Simulation summary

orthorhombic AuS<sub>2</sub>I (C222<sub>1</sub>) was studied in DSH, where its theoretical direct gap E<sub>g</sub>,dir equals 1.442 eV. AlSeCl7 (P1) (at 8 GPa) was studied in r2SCAN0, where its theoretical direct gap E<sub>g</sub>,dir equals 4.919 eV. Within HSE06 hybrid DFT, tetragonal CsRbLi<sub>2</sub>Te<sub>2</sub> (cesium rubidium lithium telluride) (P4mm) (lattice fixed to that of CsRbLi<sub>2</sub>Se<sub>2</sub>) is found to have a theoretical direct gap E<sub>g</sub>,dir of 2.956 eV. Within PBE0-1/3, orthorhombic RhAgGeS<sub>4</sub> (Imma) is found to have a theoretical direct gap E<sub>g</sub>,dir of 2.704 eV. orthorhombic AlIn<sub>3</sub>As<sub>3</sub>Sb (Pmm2) (0.5 GPa) was studied in N12-SX, where its theoretical direct gap E<sub>g</sub>,dir equals 0.665 eV. Within DFT (PBEsol), LiAuH2 (R-3m) is found to have a theoretical direct gap E<sub>g</sub>,dir of 0.545 eV. Within r2SCAN+D4, orthorhombic Sr<sub>2</sub>Bi<sub>2</sub>O<sub>7</sub> (strontium bismuth oxide) (Imma) is found to have a theoretical direct gap E<sub>g</sub>,dir of 1.075 eV. Within CAM-B3LYP, ZnSiN2 (R3m) is found to have a theoretical direct gap E<sub>g</sub>,dir of 5.386 eV. Within HSE06 hybrid DFT, rhombohedral In<sub>2</sub>Sc<sub>2</sub>AlN<sub>5</sub> (indium scandium aluminum nitride) (R3m) is found to have a theoretical direct gap E<sub>g</sub>,dir of 2.747 eV and a hole effective mass m<sub>h</sub>* harmonically averaged over directions of 0.561 m0. LiYSSe (R3m) was studied in r2SCAN meta-GGA, where its theoretical direct gap E<sub>g</sub>,dir equals 3.242 eV. Within HSE06 hybrid DFT, tetragonal CuCs<sub>4</sub>KO<sub>2</sub>Se (P4/mmm) is found to have a theoretical direct gap E<sub>g</sub>,dir of 2.094 eV. Within HSE06+D3(BJ), SO3 (P21/c) (+2.25% biaxial strain in the (001) plane, other dimensions held) is found to have a theoretical direct gap E<sub>g</sub>,dir of 7.757 eV, an elastic strain energy of 1.949 meV/atom and an average in-plane stress (σ<sub>xx</sub> + σ<sub>yy</sub>)/2 (tensile > 0) of 1.002 GPa. Within HLE16, rhombohedral Bi2Te3 (R-3m) (-1.2% uniaxial strain along [1-100]) is found to have a theoretical direct gap E<sub>g</sub>,dir of 0.957 eV. In experiments on unstrained Bi2Te3 (R-3m), the smallest direct gap is 0.18 eV. Within RS-DDH, orthorhombic MgZn<sub>3</sub>O<sub>4</sub> (magnesium zinc oxide) (Cmmm) (ε_[100] = -3.6%, uniaxial) is found to have a theoretical direct gap E<sub>g</sub>,dir of 3.577 eV. Measurements on MgZn3O4 (alloy, P63mc) find a band gap of 3.83 eV (film, optical absorption). Within r2SCAN+rVV10, rhombohedral TaSe<sub>2</sub>H (R3m) (lattice fixed to that of TaS<sub>2</sub>H) is found to have a theoretical direct gap E<sub>g</sub>,dir of 2.252 eV. Within r2SCAN+D4, trigonal Zn<sub>2</sub>Ba<sub>2</sub>O<sub>2</sub>SeTe (P3m1) is found to have a theoretical direct gap E<sub>g</sub>,dir of 1.462 eV. CaSi2O5 (C2/c) (on the lattice of CaGe2O5) was studied in r2SCAN+D3(BJ)-ATM, where its theoretical direct gap E<sub>g</sub>,dir equals 4.818 eV. rhombohedral MgCd<sub>2</sub>Hg<sub>2</sub>S<sub>5</sub> (magnesium cadmium mercury sulfide) (R3m) was studied in HSE06 hybrid DFT, where its theoretical direct gap E<sub>g</sub>,dir equals 1.430 eV. Within HSE06 hybrid DFT, tetragonal Sr<sub>2</sub>GeO<sub>4</sub> (I4/mmm) (biaxially strained by -1% in the (001) plane) is found to have a theoretical direct gap E<sub>g</sub>,dir of 5.082 eV. Within TASK, zinc blende AlP is found to have a theoretical direct gap E<sub>g</sub>,dir of 4.786 eV. Experiment gives it a smallest direct gap of 3.6 eV (298 K, at zone centre). tetragonal RbCsS (rubidium cesium sulfide) (P4/nmm) was studied in RS-DDH, where its theoretical direct gap E<sub>g</sub>,dir equals 3.575 eV. monoclinic CdSbP (C2) ([100] axis strained by +1.5%, remaining dimensions unchanged) was studied in DFT-LDA (remark: doubtful: the gap is so narrow that the bands may be crossed or inverted), where its theoretical direct gap E<sub>g</sub>,dir equals 0.583 eV. Within SOGGA11, In4GaBP6 (C222) is found to have a theoretical direct gap E<sub>g</sub>,dir of 0.494 eV. Within HSE06 hybrid DFT, tetragonal BeZn<sub>2</sub>CdS<sub>4</sub> (beryllium zinc cadmium sulfide) (P-42m) is found to have a theoretical direct gap E<sub>g</sub>,dir of 3.326 eV.